Within r2SCAN meta-GGA, BaCa$_{6}$Pd$_{3}$O$_{12}$ (C2) is found to have a calculated band gap E$_{g}$ of 1.86 eV. Measurements on WMoS4 (alloy, P63/mmc) find a band gap of 1.4 eV (photoluminescence at ambient conditions). WMoS$_{4}$ (P$\bar{3}$m1) was studied in HSE06 hybrid DFT, where its calculated band gap E$_{g}$ equals 1.34 eV.